DFT results

According to CHGNet 0.3.0 (machine-learned potential), GeSi4C5 (Imm2) (at 4 GPa) has a volume of 10.6 Å³ per atom.
At the DFT-PBEsol level, 51R-silicon carbide (R3m) shows a volume of 10.3 Å³ per atom. Measurements on it find a volume of 10.34 Å³/atom (51-layer polytype, diffraction).